Simulation summary

Crystal	Symmetry	Case	Theory	Formation energy per atom [eV atom⁻¹]	measured
monoclinic Y₂FeC₂	C2/m, #12	nonmagnetic calculation	r2SCAN	-0.27	-
tetragonal Sc₅Se₄S	I4/m, #87	-	r2SCAN	-1.87	-
trigonal Li₂Cd₅O₅	P3m1, #156	-	r2SCAN	-1.30	-
orthorhombic Fe₅Pt₃	Cmmm, #65	-	r2SCAN	-0.24	-
InAl3Te4	P63mc	-	r2SCAN	-0.46	-
rhombohedral PbSnTe₂	R-3m, #166	-	r2SCAN	-0.38	-
monoclinic SiSeS	P2₁/c, #14	-	r2SCAN+D4	-0.63	-
tetragonal Zn₂GeTe₄	I-4, #82	-	r2SCAN+rVV10	-0.31	-
hexagonal LiNb₂B₆	P6/mmm, #191	-	r2SCAN+rVV10	-0.65	-
cubic Sc₃PbC	Pm-3m, #221	-	r2SCAN	-0.81	-
KPbPS4	Pnma	-	r2SCAN+rVV10	-0.82	-
monoclinic Al₂VO₅	C2/c, #15	-	r2SCAN+U	-3.01	-
B2 FeCo	Pm-3m, #221	-	OFR2	-0.11	-
orthorhombic CaPdCu	Pnma, #62	-	r2SCAN	-0.42	-
orthorhombic aluminum tetraoxycarbide	Cmc2₁, #36	-	r2SCAN+rVV10	-2.53	formation enthalpy = -2303 kJ/mol (powder, 298.15 K, vapour pressure measurements)
Sc3Hf2Sb3	P63/mcm	-	r2SCAN	-0.82	-
triclinic ScGe₃Te₆	P-1, #2	-	r2SCAN+rVV10	-0.37	-
Nb2AsS10	P21212	-	r2SCAN+D4	-0.60	-
monoclinic CuCrTeO₆	P2₁, #4	-	r2SCAN+U	-1.29	-
tetragonal Sc₂GeAs	P4/mmm, #123	-	r2SCAN	-1.09	-
CaNbO3	Pnma	-	r2SCAN	-3.06	-
hexagonal Ti₄AsN₃	P6₃/mmc, #194	-	r2SCAN	-1.65	-
monoclinic Ti₂V₂C₃	C2/m, #12	-	r2SCAN	-0.82	-
monoclinic CdNpO₄	C2/m, #12	-	r2SCAN	-2.40	-